Computed values

BeGeSb2 (I-42d, no. 122) by r²SCAN+rVV10 => average volume per atom 25.1 Å^3/atom
Sc2SeS2 (Immm, no. 71) by r2SCAN => average volume per atom 22.8 Å^3/atom
Mn7MoAs2 (P4mm, no. 99) by r2SCAN => average volume per atom 14.1 Å^3/atom
CuLi2Cs3Te3 (Cmme, no. 67) by r²SCAN+rVV10 => average volume per atom 35.4 Å^3/atom
Ca2ScTaO6 (R3) by r2SCAN => average volume per atom 12.4 Å^3/atom
Sr4Sn5As6 (P3m1) by r²SCAN+rVV10 => average volume per atom 28.7 Å^3/atom
Hf24Si7PoO64 (C2, no. 5) by r2SCAN => average volume per atom 10.7 Å^3/atom
RhBO3 (R-3c, no. 167) by HSE06 => average volume per atom 8.9 Å^3/atom
Bi2YO4Cl (P4/mmm, no. 123) by HSE06 => average volume per atom 16.7 Å^3/atom [measured: volume 16.46 Å³/atom (diffraction)]
Ir4Lu3Si4 (Immm, no. 71) by LDA => average volume per atom 15.8 Å^3/atom
cristobalite-like germanium diselenide (I-42d, no. 122) by r²SCAN+rVV10 => average volume per atom 27.0 Å^3/atom
barium hexafluoroplumbate (BaPbF6) (R-3, no. 148) by r2SCAN => average volume per atom 15.1 Å^3/atom [measured: BaPbF6 (R-3m): volume 15.08 Å³/atom (diffraction)]
zinc disulfate (ZnS2O7) (P21/c, no. 14) by r2SCAN => average volume per atom 14.6 Å^3/atom
Cu2NaRbTe2 (P-3m1, no. 164) by r2SCAN => average volume per atom 27.2 Å^3/atom
CoPaSi (Pnma, no. 62) by r2SCAN => average volume per atom 17.1 Å^3/atom
Ca3Pd2 (R-3) by r2SCAN => average volume per atom 25.9 Å^3/atom
Al15In16MoSb31Te (Cm, no. 8) by r²SCAN+rVV10 => average volume per atom 31.9 Å^3/atom
Li2BeC6H3 (P-3c1) by r²SCAN+rVV10 => average volume per atom 8.2 Å^3/atom
MoCaS4 (C2/m, no. 12) by r2SCAN => average volume per atom 28.2 Å^3/atom
Ti6N7 (P3, no. 143), spin polarisation off by r2SCAN => average volume per atom 10.1 Å^3/atom
Th13O14Te12 (P4/nmm, no. 129) by r²SCAN+rVV10 => average volume per atom 21.2 Å^3/atom
Ni14TiSi (C2/m, no. 12) by r2SCAN => average volume per atom 10.7 Å^3/atom
In3YN4 (I-42m, no. 121) by HSE06+D3 => average volume per atom 15.7 Å^3/atom
Ca3B2N4 (Pm-3m, no. 221) by r²SCAN+rVV10 => average volume per atom 14.0 Å^3/atom